DFT (r2SCAN) predicts that As₄Pd₄Sr₃ in Immm, orthorhombic has an E_f of -1.0 eV atom⁻¹.
DFT (r2SCAN) predicts that open-framework silicon (Si24) has a density of 2.15 g/cm³, a signed distance to the hull of all other phases (positive above) of 111 meV/atom and a cohesive energy of 4.56 eV atom⁻¹. Experimentally, Si (Cmcm) has a density of 2.163 g/cm³ (Si24). Experimentally, Si (Fd-3m) has a cohesive energy of 446 kJ/mol (0 K).
r²SCAN+rVV10 gives Ag2ZnGeS4 in I-42m a magnetic moment of 0.0 μ_B/atom.
DFT (r2SCAN) gives CuNbO₃ in R3̄, rhombohedral a magnetic moment of 0.0 μ_B/atom.
r²SCAN, with independent particles predicts that Ga₄Mn₅Zn in P4/mmm, tetragonal has an extinction coefficient k of the film at 193 nm of 2.55 and a refractive index n of the film at 193 nm of 1.62.
DFT (r2SCAN) gives Ag₂Au₈In in C2/m, monoclinic a V/N of 19 A^3/atom.
Eliashberg theory (on r²SCAN's linear response, with PBEsol's spin-orbit correction) gives Hf₂OZr₂ in C2/m, monoclinic (spin-orbit: if heavy) a superconducting transition temperature from isotropic Eliashberg theory of 0.0 K, an anisotropic Eliashberg Tc (r2SCAN, with any spin-orbit correction) of 0.0 K, a λ of 0.33, a logarithmic moment ω_log of the Eliashberg spectral function at the r2SCAN level, after any spin-orbit correction of 14.5 meV, a γ (r2SCAN, with SOC correction if any) of 6.28 mJ/(mol K²) and an electron–phonon coupling constant times mean square phonon energy (r2SCAN, including any spin–orbit correction) of 118 meV².
Boltzmann equation in r²SCAN predicts that rutile (titanium dioxide) (temperature: 300, grain: 20) has a r2SCAN Boltzmann-equation mean phonon linewidth relative to frequency at 300 K of 20.91 %.
DFT (r2SCAN) gives CaGaP in Cmcm, orthorhombic a B0 of 64 GPa.
PBEsol, with HSE06's band energies gives AlInO₃ in P6₃/mmc, hexagonal a momentum scattering time of holes of 10 fs, a c-axis hole mobility (tetragonal, trigonal or hexagonal crystal) of 15 cm²/Vs, a full-matrix-element hole mobility along the axis where it is largest of 15 cm²/Vs, an absolute value of the Seebeck coefficient S at p = 10¹⁸ cm⁻³ (p-type, same model) of 660 μV/K, a density of states effective mass m*d of holes from HSE06 bands of 5.84 m₀ and a μe ⊥ c (tetragonal, trigonal or hexagonal) of 330 cm²/Vs.
r²SCAN+U gives perovskite HoO₃V a V/N of 11 A^3/atom. Experimentally, HoO3V (Pnma) has a volume of 11.35 Å³/atom (diffraction).
DFT (r2SCAN) gives the (001) surface of Pd5Te2 in C2/m a specific surface energy of 0.8 J/m^2.
hybrid DFT (HSE06) gives ordered CuGaTe₀.₅S₁.₅ in C2, monoclinic a calculated minimum direct band gap of 1.81 eV, a density of 4.87 g/cm³ and a signed distance to the hull of all other phases (positive above) of 40 meV/atom.
hybrid DFT (HSE06) predicts that Ca₃HgO₄ in Pmmn, orthorhombic has a calculated Eg of 1.8 eV.
r²SCAN+U predicts that the MnO₆Sn₂ (100) surface in Pbcn, orthorhombic has a specific surface energy of 1.8 J/m^2.
DFT (r2SCAN) gives Zr8C4O3 in C2/m a V/N of 13 A^3/atom.
hybrid DFT (HSE06) gives Ba₄P₄Si in P4̄3n, cubic a magnetic moment of 0.0 μ_B/atom.
DFT (r2SCAN) gives the (112̄3) facet of chromium dinitride (CrN₂) in P6₃/mmc, hexagonal (ISPIN = 1) a specific surface energy of 2.9 J/m^2.
strained cells' stresses (r²SCAN+rVV10) predicts that pyrite-type CdSe₂ (temperature: 600, bands: hse06, carriers: holes, doping: 19) has an input longitudinal modulus for the AMSET calculation of 91 GPa.
DFT (r2SCAN) predicts that the (10-12) surface of Ti4AlC3 in P63/mmc has an E_vac − EF of 3.5 eV.
r²SCAN+rVV10, with independent particles gives Bi₂La₃Se in P3̄m1, trigonal an extinction coefficient k of the film at 193 nm of 2.16 and a refractive index n of the film at 193 nm of 1.52.
DFT (r2SCAN) predicts that AlCTa₃ in Cmcm, orthorhombic has a B0 of 220 GPa.
DFT (r2SCAN) gives Co₅Fe in Cmmm, orthorhombic an E_f of 0.0 eV atom⁻¹.
HSE06, intrinsic part, bands filled at 300 K predicts that Ta3S4 in P63/m has a spin-Hall conductivity (SHC) at the HSE06 level of -39 ħ/e S/cm and a HSE06 intrinsic SHC for a spin current polarized along its flow direction of 143 ħ/e S/cm.